Calculated properties

GGA-PBEsol gives Al$_2$GaN$_4$Sc (space group P$\bar{4}$2m, No. 111) (+3.6% biaxial strain in the (001) plane, other dimensions held) an energy relative to the unstrained cell of 32.77 meV/atom and a mean in-plane stress, positive in tension of 12.04 GPa.
r²SCAN gives TiTa2Ru3 (space group P4/mmm) a volume of 15.3 Å³/atom.
GGA-PBEsol gives wurtzite gallium(III) nitride (+0.8% biaxial strain in the (11-20) plane) a lowest optical phonon at the zone centre (negative if imaginary) of 135.7 cm⁻¹, a mean electronic relative permittivity of 5.924 and a long-wavelength refractive index (mean over directions) of 2.434. Experimentally, unstrained GaN (P63mc) has a refractive index of 2.6 (at 400 nm). Experimentally, unstrained GaN (wurtzite, P63mc) has an electronic permittivity of 5.35 (high-frequency).
r²SCAN+rVV10 predicts that 2H-SnS2 (space group P-3m1) (+0.75% biaxial strain in the (0001) plane) has a volume of 23.2 Å³/atom.
GGA-PBEsol gives indium(I) chloride (space group Cmcm, No. 63) (remark: without LO-TO splitting) a highest zone-center phonon of 132 cm-1.
GGA-PBE gives willemite-II Si3N4 (space group I-43d) (remark: doubtful: it includes the strain energy of another functional's geometry) a formation energy of -1.00 eV/atom. As measured, Si3N4 (P63) has a formation enthalpy of -828 kJ/mol, or -1.226 eV/atom (powder, 298.15 K, fluorine combustion calorimetry).
GGA-PBE gives LiO3Br (space group R3m) (remark: without LO-TO splitting) a highest zone-center phonon of 752 cm-1.
PET-OMat-S (machine-learned potential) predicts that CdNV$_3$ (space group Pm$\bar{3}$m, No. 221) has a lowest optical phonon at the zone centre (negative if imaginary) of 128.3 cm⁻¹.